Computed values

C19H14F6N2 (P-1), at 0.5 GPa by HSE06+D3 (remark: doubtful) → orientationally averaged effective hole mass (harmonic average) 4.821 m0
AlBiSe (Pnma) by WC → effective mass of electrons 0.38 m0
orthorhombic LaTiO3 (Pnma), +0.8% uniaxial strain along [001] by PET-OMAD-S (machine-learned potential) → V/N 12.3 A^3/atom [observed: unstrained LaTiO3 (Pnma): volume 12.52 Å³/atom (diffraction)]
Li2PtH6 (Fm-3m), -2% uniaxial strain along [110] by vdW-DF-C09 → V/N 8.0 A^3/atom
WO3 (P4/nmm), +6.75% shear strain between [100] and [001] by r2SCAN50 → calculated band gap E_g 4.72 eV [observed: unstrained WO3 (P21/c): band gap 2.8 eV (approximate)]
Zr3IrCoNiAl3 (P-62m) by HSE → calculated band gap E_g 0.00 eV
Ti2WV3C6 (P-3m1, No. 164) by GGA-PBEsol → formation energy -0.56 eV per atom
Nb2SrSe6 (P-31m, No. 162) by SevenNet-l3i5+D3(BJ) (machine-learned potential) → elastic stiffness constant C44 8.52 GPa, Poisson's ratio (Hill) 0.412, polycrystalline longitudinal sound velocity 3.193 km s⁻¹, transverse wave speed c_T in a polycrystalline solid 1.233 km s⁻¹, Θ_D (elastic) 139.6 K